Comparing methods with experiment: Debye temperature

### Ag2Se (P212121)
| source | value | notes |
|---|---|---|
| PET-OMAD-S (machine-learned potential) | 173.2 K | calculated |
| r2SCAN meta-GGA | 162.6 K | calculated |
| GGA-PBEsol | 170 K | calculated |
| expt. | 141 K | 298 K |

### skutterudite PrRu4Sb12
| source | value | notes |
|---|---|---|
| r2SCAN meta-GGA | 298 K | calculated |
| expt. | 232 K | calorimetric, low-temperature heat capacity |

### cubic Laves phase ZrZn2
| source | value | notes |
|---|---|---|
| DFT-LDA | 375 K | calculated |
| r2SCAN meta-GGA | 405 K | calculated |
| PBE0 | 411 K | calculated |
| HSE06 hybrid DFT | 405 K | calculated |
| GGA-PBE | 348.7 K | calculated |
| expt. | 327 K | cubic Laves, MgCu2 type, calorimetric, low-temperature heat capacity |
| expt. | 340 K | single crystal, calorimetric, T^3 term of the specific heat below 7 K |

### V2CAs (P63/mmc)
| source | value | notes |
|---|---|---|
| GGA-PBEsol | 629 K | calculated |
| PBE0 | 687 K | calculated |
| HSE06 hybrid DFT | 677 K | calculated |
| r2SCAN meta-GGA | 638 K | calculated |
| DFT-LDA | 643 K | calculated |
| expt. | 444 K | 211 MAX phase, calorimetric |